With r2SCAN, we obtain for ordered Sn0.25Si0.75 in No. 221 an atomic volume of 18.2 Å3/atom.

With r2SCAN, we obtain for Cu2BeSiTe4 in No. 121 an atomic volume of 25.1 Å3/atom.

With r2SCAN, we obtain for La2Ni3Ge in No. 187 an atomic volume of 20.1 Å3/atom.

Calculations on LiMg3Hg in No. 63 with r2SCAN yield an atomic volume of 19.6 Å3/atom.

With HSE06, we obtain for orthorhombic Y2TiO5 in Pnma an atomic volume of 13.3 Å3/atom.

Calculations on Ag4HgGe2S7 in No. 9 with r2SCAN yield an atomic volume of 22.7 Å3/atom. In experiments on Ag4HgGe2S7 (Cc), the volume is 22.32 Å³/atom (diffraction).

With r2SCAN+rVV10, we obtain for MgSiAsP in Cc an atomic volume of 21.9 Å3/atom.

Calculations on Pb2O3 in No. 14 with HSE06 yield an atomic volume of 15.6 Å3/atom. As measured, Pb2O3 (P21/c) has a volume of 15.28 Å³/atom (diffraction).

Calculations on LuMoO4 in No. 15 with r2SCAN+rVV10 yield an atomic volume of 11.7 Å3/atom.

With r2SCAN, we obtain for ScS in No. 194 an atomic volume of 17.8 Å3/atom. Experimentally, ScS (Fm-3m) has a volume of 17.23 Å³/atom (diffraction).

With revTPSS, we obtain for Zr2Co2In in No. 127 an atomic volume of 16.5 Å3/atom.

Calculations on CdZnSn2As4 in I-4 with HSE06+D3 yield an atomic volume of 25.7 Å3/atom.

Calculations on GaTe in No. 160 with HSE06+D3 yield an atomic volume of 28.7 Å3/atom. Experiment gives GaTe (C2/m) a volume of 29.94 Å³/atom (diffraction).

Calculations on antiperovskite Mn3ZnN in Pm-3m with r2SCAN yield an atomic volume of 12.2 Å3/atom. As measured, it has a volume of 11.88 Å³/atom (diffraction).

Calculations on CrNi9Ge2 in No. 123 with r2SCAN yield an atomic volume of 11.0 Å3/atom.

With r2SCAN, we obtain for AgZnGaS3 in No. 8 an atomic volume of 20.9 Å3/atom.